Calculated properties

[rMS-RPBEl] yttrium lutetium hydride YLuH4 in P4/mmm, #123, 1/1 superlattice: cell volume per atom = 11 Å^3/atom
[DFT (LDA)] cubic potassium tantalate, ε_[110] = +1.5%, uniaxial: cell volume per atom = 12 Å^3/atom; vs experiment: unstrained KTaO3 (Pm-3m): volume 12.69 Å³/atom (298 K, diffraction)
[DFT-PBEsol] ZrTi2Ag3Zn3In3 in Cmm2, #35: cell volume per atom = 17 Å^3/atom
[HISS] ScGaAl in Pmma: cell volume per atom = 18 Å^3/atom
[DFT-PBEsol] Pt in R-3m: cell volume per atom = 15 Å^3/atom; vs experiment: Pt (Fm-3m): volume 15.08 Å³/atom (diffraction)
[PET-MAD-S 1.6+D3(BJ) (machine-learned potential)] indium gallium aluminum nitride InGaAl2N4 in C2/m, #12, under 5 GPa pressure: cell volume per atom = 9 Å^3/atom
[mBEEF] 2H-silver: cell volume per atom = 18 Å^3/atom; vs experiment: volume 17.81 Å³/atom (diffraction)
[OFR2] intermetallic BaCa3Al8 in P3m1, #156: cell volume per atom = 22 Å^3/atom
[r²SCAN+D3(BJ)] Ca3CdF4Cl4 in Pm: cell volume per atom = 20 Å^3/atom
[HSE06+D3(BJ)] HfNb3S6Te2 in P3m1, #156: cell volume per atom = 20 Å^3/atom
[SG4] 4H-germanium, ε_[11-20] = -2.4%, uniaxial: cell volume per atom = 22 Å^3/atom; vs experiment: unstrained Ge (Fd-3m): volume 22.64 Å³/atom (298 K, diffraction)
[DFT-PBEsol] zinc cadmium indium sulfide Zn2Cd3In2S8 in F222, #22: cell volume per atom = 23 Å^3/atom
[DFT-HSE06] intermetallic PdPt in R-3m, #166: cell volume per atom = 15 Å^3/atom
[PET-MAD-S 1.6 (machine-learned potential)] intermetallic Ta2VMo2 in R-3m, #166: cell volume per atom = 16 Å^3/atom
[r²SCAN+D4] alpha-CF4 in C2/c, at 1 GPa: cell volume per atom = 11 Å^3/atom; vs experiment: CF4 (C2/c) at ambient pressure: volume 13.32 Å³/atom (diffraction)
[HISS] iridium carbide Ir2C in Pnnm, #58: cell volume per atom = 12 Å^3/atom
[DFT-r2SCAN] Sn5Ge4Si3 in P3m1: cell volume per atom = 27 Å^3/atom
[DFT-r2SCAN] Zr2As2S in I4/mmm, #139: cell volume per atom = 33 Å^3/atom
[DFT-PBEsol] sodium beryllium antimonide NaBeSb in P63/mmc, #194: cell volume per atom = 23 Å^3/atom; vs experiment: volume 23.10 Å³/atom (diffraction)
[DFT-HSE06] Au4SnSiBi4 in Pm, #6, (001) biaxial strain, ε = -0.75%: cell volume per atom = 26 Å^3/atom
[PET-OMAD-S (machine-learned potential)] aluminum selenide Al2Se5 in I4/m, #87: cell volume per atom = 24 Å^3/atom
[DFT-PBEsol] intermetallic LiBaAlBi2 in I-4m2, #119: cell volume per atom = 29 Å^3/atom
[SOGGA] BSi2As in I-42d, #122, (100) biaxial strain, ε = -0.5%: cell volume per atom = 16 Å^3/atom
[r²SCAN+SOC] intermetallic CaCuZn in Imma, #74: cell volume per atom = 18 Å^3/atom
[DFT-HSE06] B7N6As in R3m, #160: cell volume per atom = 7 Å^3/atom
[PET-OMat-S (machine-learned potential)] intermetallic Mg2Sc2Au3Zn in P-4m2, #115: cell volume per atom = 19 Å^3/atom
[DFT-PBEsol] intermetallic Ir2PtCuAl2 in C2, #5: cell volume per atom = 14 Å^3/atom
[DFT-PBEsol] Cs2KZrOF5 in I4mm, #107: cell volume per atom = 20 Å^3/atom
[DFT-r2SCAN] mercury lead oxide HgPbO3 in R3c, #161: cell volume per atom = 14 Å^3/atom
[rev-vdW-DF2] intermetallic TaIrAl in I4mm, #107: cell volume per atom = 15 Å^3/atom
[MS0] intermetallic ZrAuIn in F-43m, #216: cell volume per atom = 22 Å^3/atom
[DFT-r2SCAN] BaPH in R3m, #160: cell volume per atom = 25 Å^3/atom